CuPt-ordered Ga0.5Al0.5As (R3m) (+1.5% biaxial strain in the (0001) plane, other dimensions held) was studied in LDA, where its calculated smallest valence-to-conduction band gap at the same k-point equals 0.450 eV.

YAlO3 (R-3c) (+1.2% biaxial strain in the (0001) plane) was studied in B3PW91, where its calculated smallest valence-to-conduction band gap at the same k-point equals 6.968 eV.

Ga2InAsS3 (Cm) was studied in TPSSh, where its calculated smallest valence-to-conduction band gap at the same k-point equals 1.456 eV.

InGaCdO4 (R3m) (on the lattice of InGaZnO4) was studied in GW (G0W0@r2SCAN), where its calculated smallest valence-to-conduction band gap at the same k-point equals 2.630 eV.

Pb2Sn2S3Se (Cm) was studied in N12, where its calculated smallest valence-to-conduction band gap at the same k-point equals 0.182 eV.

zinc-blende AlAs (F-43m) (+1.5% biaxial strain in the (110) plane) was studied in GW (G0W0@HSE06), where its calculated smallest valence-to-conduction band gap at the same k-point equals 3.030 eV. In the lab, unstrained AlAs (zinc blende, F-43m) shows a smallest direct gap of 3.03 eV (300 K).

Br1 H1 Hg1 (P1) (on the lattice of HgHI) was studied in r2SCAN50, where its calculated smallest valence-to-conduction band gap at the same k-point equals 4.359 eV.

ZnIn2Se4 (zinc indium selenide) (P-42m) (-1% biaxial strain in the (001) plane) was studied in LDA, where its calculated smallest valence-to-conduction band gap at the same k-point equals 0.915 eV. As measured, unstrained ZnIn2Se4 (alloy, I-42m) has a smallest direct gap of 1.82 eV.

Within r2SCANh, Ga2Se2Te (I41md) (-4.5% biaxial strain in the (110) plane) is found to have a calculated smallest valence-to-conduction band gap at the same k-point of 2.452 eV, an E_strain of 19.53 meV atom⁻¹ and a mean in-plane normal stress in the tension-positive convention of -2.589 GPa.

Within M05-2X, ordered Mg0.6Zn0.4Te (I-4m2) is found to have a calculated smallest valence-to-conduction band gap at the same k-point of 4.834 eV.

ordered AuGaSe0.5S1.5 (Cm) was studied in DD-PBE0, where its calculated smallest valence-to-conduction band gap at the same k-point equals 2.713 eV.

GaAl3BP5 (R3m) (-2% biaxial strain in the (0001) plane) was studied in HSE06, where its calculated smallest valence-to-conduction band gap at the same k-point equals 1.881 eV.

InGa5ScSb7 (indium gallium scandium antimonide) (R3m) (on the lattice of InGa5AlSb7) was studied in HSE12s, where its calculated smallest valence-to-conduction band gap at the same k-point equals 0.782 eV.

Within RS-DDH, alpha-NO2 is found to have a calculated smallest valence-to-conduction band gap at the same k-point of 6.572 eV.

Al3 B2 Ga2 P7 (R3m) (on the lattice of B2Ga2Al3As7) was studied in PBEsol0, where its calculated smallest valence-to-conduction band gap at the same k-point equals 2.196 eV.

Within M08-SO, Ag2ZrCl6 (silver zirconium chloride) (R-3) (+2% biaxial strain in the (0001) plane, other dimensions held) is found to have a calculated smallest valence-to-conduction band gap at the same k-point of 7.166 eV.